Calculated properties

Fe3Ti2P2 (R3m) was studied in r²SCAN, where its average volume per atom equals 11.9 Å³ per atom. Within r²SCAN, HgZn5S4Te2 (Cm) is found to have an average volume per atom of 23.4 Å³ per atom. Within PET-OMat-S (machine-learned potential), NbZr2C3 (I4/mmm) is found to have an average volume per atom of 12.5 Å³ per atom. In3Ag6Nb2Ta (Cmmm) was studied in HISS, where its average volume per atom equals 18.5 Å³ per atom. Within PET-OMAD-S (machine-learned potential), Mg3SSe2 (Immm) is found to have an average volume per atom of 19.3 Å³ per atom. Ruddlesden-Popper SnBa2O4 (I4/mmm) was studied in r²SCAN, where its average volume per atom equals 16.4 Å³ per atom. Experiment gives SnBa2O4 (I4/mmm) a volume of 16.17 Å³/atom (diffraction). Within LDA, NiTaHfSi3 (Amm2) is found to have an average volume per atom of 14.7 Å³ per atom. Within r²SCAN, ordered AlAs0.5Sb0.5 (P3m1) (at 2 gigapascals) is found to have an average volume per atom of 25.3 Å³ per atom.